Computed values

[DFT-PBEsol] CaNb2O6 (Pbcn): formation energy = -2.93 eV per atom; vs experiment: formation enthalpy = -2664 kJ/mol (powder, 298.15 K)
[optB88-vdW] A15 Mo3Ga: formation energy = -0.13 eV per atom; vs experiment: formation enthalpy = -66.4 kJ/mol (powder, high-temperature direct synthesis calorimetry)